DFT results

Within PET-MAD-S 1.6+D3(BJ) (machine-learned potential), Cd4TeSe3 (space group #215) is found to have a bulk modulus B of 47 GPa.

a CeO2(100) slab (space group #141) (4.2 Å film) was studied in DFT (LDA), where its surface energy γ equals 0.81 J m⁻². When CeO2 (Fm-3m) is measured, the mean surface energy is 0.86 J/m² (surface enthalpy, hydrated surface, averaged over facets, calorimetry on nanoparticles).

Within DFT (PBEsol), an α-HAlO2(010) slab (7.1 Å film) is found to have an electron affinity (EA) of 2.64 eV.

Within DFT (PBEsol), Bi2GdO4Cl (space group #123) is found to have a magnetic moment of 0.88 Bohr magnetons per atom.

A sheet of 2H-WS2 (space group P63/mmc) (1 layer) was studied in DFT (PBE), where its ionization potential (IP) equals 5.70 eV. When WS2 (R3m) is measured, the ionisation energy is 5.74 eV (film, 1 layer).

Within DFT (PBEsol), a TaAs2(001) slab (space group #12) (13.5 Å film) is found to have a work function Φ of 5.02 eV.

A neutral Bi vacancy in Na6TlBi (space group R-3m) (32-atom cell, from the pure elements) was studied in PET-OMat-S (machine-learned potential), where its E_f equals 1.59 eV.

N substituting for O (site 3 of 3) in HfSn3O8 (space group C2/m) (1 in 16) was studied in DFT (LDA), where its total spin moment per cell equals 1 μB and its maximum atom-resolved spin moment equals 0.652 μB.

Within DFT (r2SCAN), a N dopant on a C site in rocksalt NbC (space group #225) (12.5% N) is found to have a N(E) within ~0.4 eV of EF of 0.313 states/eV per atom.

a Zn2BeS2Te(010) slab (space group #44) (5.9 Å film) was studied in PBE+D3(BJ) (remark: doubtful: it includes the strain energy of another functional's geometry), where its surface energy γ equals 0.67 J m⁻².

A two-dimensional structure of Sn3ZrSe8 (space group #164) (2 layers) was studied in PET-MAD-S 1.6+D3(BJ) (machine-learned potential), where its cleaving energy equals 0.33 J m⁻².

Within PET-OMAD-S (machine-learned potential), NbTi5N6 (space group #12) is found to have a bulk modulus B of 274 GPa.

a γ-AlH3(010) slab (7.4 Å film) was studied in DFT (PBE), where its theoretical band gap equals 2.97 eV. As measured, bulk AlH3 (R-3c) has an optical gap of 3.72 eV (powder, UV-vis diffuse reflectance absorption edge).

The (100) surface of ScYO3 (space group C2/m) (5.8 Å film) was studied in DFT (LDA), where its theoretical band gap equals 3.85 eV. As measured, ScYO3 (phase not stated) has a band gap of 5.8 eV (film, co-sputtered on Ge).

A Sn dopant on an As site in Al4P3As (space group #121) (under -0.5% of biaxial strain in the (001) plane, 1 in 4) was studied in DFT (PBEsol), where its a-axis length equals 5.495 angstrom, its cell parameter along the c axis equals 11.27 angstrom, its average bond length at the dopant site (4 nearest neighbors) equals 2.608 angstrom and its relative change in volume per atom equals 1.580 %.

an AlIn2P3(100) slab (space group #119) (8.1 Å film) was studied in DFT (PBEsol), where its mean nearest-neighbor separation equals 2.438 angstrom, its vertical distance between the film's topmost and bottommost nuclei equals 6.614 angstrom and its minimum distance between any two atoms equals 2.340 angstrom.

Within DFT (PBEsol), NiPdCoMn (space group #25) is found to have a bulk modulus B of 188 GPa.

A two-dimensional structure of α-GeSe (space group #62) (1 layer) was studied in DFT (LDA), where its cleaving energy equals 0.43 J m⁻².

CaInAlO4 (space group R3m) was studied in DFT (PBEsol), where its E_form equals -2.45 eV per atom.

A (110)-oriented surface of galena (PbS) (6.3 Å film) was studied in optB86b-vdW (remark: doubtful: it includes the strain energy of another functional's geometry), where its surface energy γ equals 0.78 J m⁻².

Within PET-OMAD-S (machine-learned potential), TlCu2Se2 (space group #139) is found to have a V/N of 20.1 A^3/atom.

A two-dimensional structure of In2TeSe (space group #8) (2 layers) was studied in PET-MAD-S 1.6+D3(BJ) (machine-learned potential), where its cleaving energy equals 0.29 J m⁻².

Al8AsPSb6 (space group #38) was studied in DFT (r2SCAN), where its electron band mass equals 0.24 m₀.

Within DFT (PBE), a CoAuAs2(11-20) slab (space group #164) (3.8 Å film) is found to have a work function Φ of 4.54 eV.